Calculated properties

According to GGA-PBE, KW3O9 in P6mm, no. 183 (+1.6% [0001] uniaxial strain) has a volume of 14.5 Å³/atom.
According to GGA-PBEsol, CaC2-III has a shortest Ca–X distance (X any atom) of 2.541 Å.
According to GGA-PBE, La2YAl3O9 in Cmmm (at 6 GPa) has a computed lowest direct bandgap of 3.542 eV.
At the GGA-PBEsol level, PbCdS2O6 in Pm, no. 6 shows a ΔHf of -1.30 eV atom⁻¹.
According to LDA, TiO2-II in Pbcn, no. 60 (+2% (100) biaxial strain, out-of-plane dimension fixed) has a reciprocal of the direction-averaged inverse hole effective mass of 1.047 m_0, an E(ε) − E(0) of 11.86 meV per atom and an average in-plane normal stress (+ tensile, − compressive) of 9.759 GPa. As measured, unstrained TiO2 (anatase, I41/amd) has a hole mass of 0.8 m_e.
At the GGA-PBEsol level, Nb2C in Pnma (+0.75% biaxial strain in the (001) plane) shows a density of states N(E) averaged over approximately EF ± 0.4 eV of 0.462 states/eV per atom, an E(ε) − E(0) of 2.080 meV per atom and an average in-plane normal stress (+ tensile, − compressive) of 3.561 GPa.
According to PET-MAD-S 1.6 (machine-learned potential), chalcopyrite AgAlSe2 in I-42d (-3% biaxial strain in the (110) plane) has a frequency of the lowest Γ-point optical mode (negative values denote imaginary frequencies) of 20.35 cm-1.
According to CHGNet 0.3.0 (machine-learned potential), GaI3O9 in P6_3, no. 173 ((0001) biaxial strain, ε = +3.6%) has an E(ε) − E(0) of 4.393 meV per atom and an average in-plane normal stress (+ tensile, − compressive) of 1.289 GPa.
According to LDA, Li2ScTa in Pmm2 (-0.75% uniaxial strain along [100]) has a d_max from Ta to its first coordination shell of 3.088 Å and a mean transverse strain ε_trans of 0.204 %.
According to PBE+D3(BJ), Ga2SbBi in P4mm has a mass per unit volume of 7.859 g/cc, a mean nearest-neighbour distance of 2.874 Å, an a-axis length of 4.617 Å, a lattice parameter c of 4.660 Å and a ⟨d⟩ from the Ga site to its 12 NNs of 3.293 Å.
According to MACE-MPA-0 (machine-learned potential), hcp Mo has a volume of 16.2 Å³/atom. When Mo (Im-3m) is measured, the volume is 15.58 Å³/atom (diffraction).
According to GW (G0W0@PBE), zinc-blende CdS has a computed bandgap of 2.00 eV. As measured, CdS (F-43m) has a band gap of 2.42 eV (sphalerite, 298 K).
According to GGA-PBE, α-KHF2 in I4/mcm, no. 140 (+1.5% [100] uniaxial strain) has a lattice parameter c of 6.894 Å, a mass per unit volume of 2.264 g/cc, a mean nearest-neighbour distance of 1.564 Å, a d_min(H–first shell) of 1.153 Å, a d_max from H to its first coordination shell of 1.153 Å and a mean transverse strain ε_trans of -0.429 %. As measured, unstrained KHF2 (tetragonal, I4/mcm) has a = 5.67, c = 6.81 Å and a density of 2.37 g/cm³ (298 K).
According to r²SCAN, MgCdSSe in P3m1 (-1.6% biaxial strain in the (10-10) plane) (remark: without LO-TO splitting) has a maximum zone-center phonon frequency (no LO-TO splitting) of 314 cm-1.
According to HSE06@PBE, K3Cl2Br in I4/mmm, no. 139 (+2% [110] uniaxial strain) has a computed bandgap of 5.92 eV.
According to HSEsol, Hg2SSe in P3m1 (+1.5% uniaxial strain along [0001]) has a computed bandgap of 0.00 eV.